First-principles data

Task: estimate the DFT (PBEsol) result for ScNbO4 in P-4m2.
Answer: calculated smallest valence-to-conduction band gap at the same k-point 2.175 eV
In the lab, ScNbO4 (monoclinic wolframite-type, P2/c) shows a band gap of 4.8 eV (powder, UV-vis diffuse reflectance).